DFT results

compound  symmetry  system  method  remark  result  measured
ordered Al₀.₇₅Ga₀.₂₅P  P4̄3m, #215  -  GW (G0W0@PBE)  -  calculated energy gap 2.20 eV  -
SiO2  Pna21  (100) surface, 10.2 Å film  HSE06@PBE  -  calculated energy gap 4.20 eV  bulk SiO2 (quartz, P3121): band gap = 9.0 eV (approximate)
ordered Mg₀.₅Zn₀.₅O  R3m, #160  (112̄0) surface, d_slab = 6.4 Å  DFT (LDA)  -  EA 3.84 eV  -
Sn2S3Se  P-1  neutral Se interstitial, 24-atom cell, from the pure elements  DFT-PBEsol  doubtful: it includes the strain energy of another functional's geometry  formation enthalpy 1.62 eV  -
SnSi₅C₆  Cm, #8  neutral C monovacancy (site 1 of 6), pure-element reservoirs, 36-atom supercell  PET-OMAD-S (machine-learned potential)  -  formation enthalpy 0.68 eV  -
indium(II) sulfide  P6₃/mmc, #194  -  r²SCAN+D3(BJ)  -  length of lattice vector a 3.870 Å; cell parameter along the c axis 16.32 Å; theoretical density 4.610 g/cm³; mean distance to the closest neighbouring atom 2.520 Å; average interlayer spacing 8.158 Å  InS (orthorhombic, Pnnm): density = 5.2 g/cm³ (298 K)
boron nitride  P6̄m2, #187  two-dimensional structure, 3 monolayers  DFT (LDA)  -  EA 1.80 eV  BN (cubic, F-43m): electron affinity = -0.3 eV
BSbO₄  I4̄, #82  (1 0 0) surface, d_slab = 7.2 Å  rSCAN  -  IP 6.90 eV  -
Zr₄CuHg  P4/mmm, #123  -  DFT-PBE  -  average DOS within approximately ±0.4 eV of the Fermi level 0.843 states/eV per atom  -
AlGaN2  R-3m  -  HSE03  -  calculated energy gap 3.22 eV  -
rock salt potassium fluoride  -  (0 0 1) surface, d_slab = 15.9 Å  HSE06@PBE  -  calculated energy gap 7.18 eV  bulk KF (rock salt, Fm-3m): band gap = 10.8 eV (mostly low-temperature values)
NaAg₂  Fd3̄m, #227  -  DFT-PBE  -  length of lattice vector a 8.019 Å  a = 7.923 Å (diffraction)